DFT results

Within HSE06, LiS (space group P63/mmc) is found to have a calculated band gap of 2.25 eV. Within HSE06, W4C3 (space group R-3m) (lattice parameters set to V4C3 values) is found to have a calculated band gap of 0.00 eV. PdGeS2Se (space group C2/m) (biaxially strained by -0.75% in the (010) plane) was studied in LDA, where its calculated band gap equals 0.85 eV. Ca2CoPtN (space group P4/mmm) was studied in HSEsol, where its calculated band gap equals 0.00 eV. TaNb2W4Cr (space group R-3m) was studied in HSE12s, where its calculated band gap equals 0.00 eV. Ta5CN4 (space group R-3m) (pressure: 1.5 GPa) was studied in r2SCAN, where its calculated band gap equals 0.00 eV. Pb2HgZnS4 (space group R3m) was studied in HSE06, where its calculated band gap equals 1.51 eV. Within r2SCAN, magnesium metagermanate (MgGeO3) (space group Pbca) (biaxially strained by -0.75% in the (001) plane) is found to have a calculated band gap of 3.89 eV. Experiment gives unstrained MgGeO3 (Pbca) an optical gap of 5.68 eV (polycrystal, 295 K, diffuse reflectance). Within HSE12s, FePt2 (space group I41/amd) (ISPIN = 1) is found to have a calculated band gap of 0.00 eV. Within HSE06@PBE, CsLuCdTe3 (space group Cmcm) is found to have a calculated band gap of 2.26 eV. chlorothiazide form I (C7H6ClN3O4S2) was studied in DD-r²SCANH, where its calculated band gap equals 6.20 eV. ordered Sn0.5Ge0.5Se (space group Pmn21) (+1% axial strain along [100] at fixed cross-section) was studied in GW (G0W0@PBEsol), where its calculated band gap equals 0.89 eV.